With LDA, we obtain for Te_As (site 4 of 5) in Ga3Al2As5 [Cm] (substituted fraction x = 1/15) (remark: doubtful: it includes the strain energy of another functional's geometry) a substitution energy of 1.01 eV.

Calculations on the (110) surface plane of hafnium zirconate [I4_1/a] (t_film = 7.1 Å) with GGA-PBE yield an electron affinity of 2.17 eV.

With GGA-PBEsol, we obtain for a sheet of CuGaO2 a density of states within about 0.4 eV of the Fermi level of 0.298 states/eV per atom.

Calculations on SnSiO4 [Cmmm] with GGA-PBE yield a lattice constant a of 6.328 Å, a lattice constant b of 6.506 Å, a lattice constant c of 2.979 Å, a density of 5.708 g/cm³, a mean distance to the nearest neighbour of 1.854 Å and a mean distance from Sn to its 6 nearest neighbours of 2.059 Å.

Calculations on CuIn2S4 [Fd-3m] with LDA yield a calculated band gap of 0.00 eV.

Calculations on scandium orthoniobate [Cmc2_1] with LDA (remark: doubtful: it includes the strain energy of another functional's geometry) yield an energy of formation of -3.34 eV per atom.

Calculations on the (11-20) surface plane of AlCu [R-3m] (t_film = 5.6 Å) with GGA-PBE yield a surface energy of 1.13 J/m².

Calculations on Sn3GeO8 [I-42m] with rigid-ion Morse (force field) yield a volume of 11.2 Å³ per atom.

With rVV10, we obtain for neutral V_Pt in PtPdSe4 [P2/m] (cell size N_atoms = 24) (remark: doubtful: the cell, or its vacuum, may be too small for this result) a density of states within about 0.4 eV of the Fermi level of 0.454 states/eV per atom.

With MACE-MPA-0 (machine-learned potential), we obtain for the (001) surface plane of face-centered cubic iridium (t_film = 15.3 Å) a surface energy of 2.85 J/m².

With LDA, we obtain for Mg2TiSnO6 [R3] (remark: doubtful) a mean electron mass of 0.85 electron masses.

With RPBE, we obtain for the (10-10) surface of RuCu2Al6 [P-3m1] (14.1 Å film) (remark: doubtful: it includes the strain energy of another functional's geometry) a surface energy of 1.34 J/m².

With GGA-PBEsol, we obtain for MgZnSc4O8 [F-43m] a volume of 11.8 Å³ per atom.

With LDA, we obtain for P_O (next to 2 Al and 1 Sc) in GaScAl2O6 [Imm2] (substituted fraction x = 1/24) a net spin moment of the cell of 1 μB and a largest spin moment on one atom of 0.621 μB.

Calculations on Bi_S (site 5 of 5) in Mo4S5Se3 [P3m1] (substituted fraction x = 1/15) with GGA-PBE (remark: doubtful) yield a net spin moment of the cell of 0.429 μB and a largest spin moment on one atom of 0.141 μB.

With PBE0@PBE, we obtain for the (010) surface plane of InGaN2 [Cm] (t_film = 5.0 Å) an electron affinity of 4.19 eV.

With PET-OMAD-S (machine-learned potential), we obtain for TaMoN2 [P3m1] a lowest optical phonon at the zone centre (negative if imaginary) of 98.21 cm⁻¹.

With GGA-PBEsol, we obtain for the (010) surface plane of Sc3CoC4 [Immm] (t_film = 4.3 Å) a surface energy of 2.45 J/m².

With GGA-PBE, we obtain for neutral As_Al (next to 1 As and 3 P) in Al2PAs [P3m1] (32-site supercell, all Δμ = 0 relative to the elemental phases) a defect formation energy of 2.33 eV.

With PET-OMAD-S (machine-learned potential), we obtain for MgIn2TiN4 [P-6m2] an elastic constant C44 of 80.60 GPa, a Poisson's ratio (Hill average) of 0.352, a longitudinal speed of sound in a polycrystal of 6.257 km/s, a transverse speed of sound in a polycrystal of 2.988 km/s and an elastic Debye temperature of 423.5 K.

Calculations on the (11-20) surface of Sn2GeSi [P3m1] (8.4 Å film, hydrogen-capped) with r²SCAN yield an ionization potential of 4.68 eV.

With HSE, we obtain for ZnGaAlO4 [Imma] a calculated widest gap near the Fermi level of 5.118 eV and a calculated gap between filled and empty levels of 5.118 eV.

With LDA, we obtain for Ge_C (next to 1 Nb, 4 Ta and 1 Ti) in TiTa2NbC4 [Cmmm] (doped with 25% germanium) a density of states within about 0.4 eV of the Fermi level of 0.404 states/eV per atom.

With HSE06@PBE, we obtain for the (110) surface of ZnTe [F-43m] (12.7 Å film) an ionization potential of 5.55 eV. Measurements on the (110) surface of ZnTe (F-43m) find an ionisation energy of 5.76 eV ((110) face).